1. monoclinic YLiS2 in #10: PBEsol volume 21.4 Å^3/atom
2. orthorhombic Zr2Al in #38: r2SCAN volume 21.1 Å^3/atom
3. tetragonal K3Cd2Cl7 in #139: SevenNet-0 (machine-learned potential) volume 30.2 Å^3/atom
4. tetragonal Sc2AlN3 in #139, +0.75% uniaxial strain along [001]: HSE06 volume 10.5 Å^3/atom
5. cubic WPt3 in #221: SCAN volume 14.9 Å^3/atom
6. monoclinic RbSnInBr4Cl2 in #5, -1.6% biaxial strain in the (001) plane: LDA volume 33.9 Å^3/atom
7. Ca3CdO4 in Cmmm: r2SCAN+D3(BJ)-ATM volume 13.4 Å^3/atom
8. hexagonal YTaN2 in #194: TM volume 12.0 Å^3/atom
9. NbFe4Au in F-43m: r2SCAN+rVV10 volume 13.4 Å^3/atom
10. orthorhombic ordered Sn0.5Si2Ge1.5C in #44: HISS volume 17.0 Å^3/atom
11. I in P2/c, -1% biaxial strain in the (001) plane: rVV10 volume 42.0 Å^3/atom; vs experimental value: unstrained I (Cmce): volume 42.63 Å³/atom (diffraction)
12. tetragonal ordered SrSe0.5Te0.5 in #129: SCAN volume 39.7 Å^3/atom